PET-OMAD-S (machine-learned potential) gives BaPbZr2O6 (P4/mmm) (+0.5% biaxial strain in the (001) plane) an average volume per atom of 14.5 Å^3/atom.

SevenNet-0+D3(BJ) (machine-learned potential) gives monoclinic La4AgGaO8 (C2/m) an average volume per atom of 14.7 Å^3/atom.

PBE+D3(BJ) predicts that monoclinic Bi4Te3SSe2 (Pm) has an average volume per atom of 30.5 Å^3/atom.

PET-MAD-S 1.6 (machine-learned potential) gives orthorhombic V3B4 (Immm) (+2% biaxial strain in the (010) plane) an average volume per atom of 8.7 Å^3/atom. As measured, unstrained V3B4 (Immm) has a volume of 8.52 Å³/atom (diffraction).

rigid-ion Morse (force field) gives orthorhombic Sn3GeO8 (Immm) an average volume per atom of 11.3 Å^3/atom.

r2SCAN gives rhombohedral YNbCS (R3m) (at 1.5 GPa) an average volume per atom of 15.8 Å^3/atom.

PET-OMat-S (machine-learned potential) predicts that orthorhombic CuVSSe (Pmm2) (+0.5% biaxial strain in the (001) plane) has an average volume per atom of 20.5 Å^3/atom.

PBEsol gives Ta2Nb4AsP5 (Cm) an average volume per atom of 15.8 Å^3/atom.